First-principles data

crystal & space group & case & method & remark & calculated VBM–CBM gap [eV] & experiment \\
\hline
CuGaS₂ & P3m1 & -2% isotropic strain within the (101̄0) plane & LDA & - & 0.00 & unstrained CuGaS2 (chalcopyrite, I-42d): band gap 2.38 eV (298 K) \\
LiSe & P6₃/mmc & - & WC & doubtful: the gap is so narrow that the bands may be crossed or inverted & 0.02 & - \\
Pb4Nb2O9 & P-3m1 & at 8 GPa & PBE0@PBE & - & 3.52 & - \\
ScNbO₄ & P4̄m2 & 15 GPa & PBE & - & 1.83 & ScNbO4 (monoclinic wolframite-type, P2/c) at ambient pressure: band gap 4.8 eV (powder, UV-vis diffuse reflectance) \\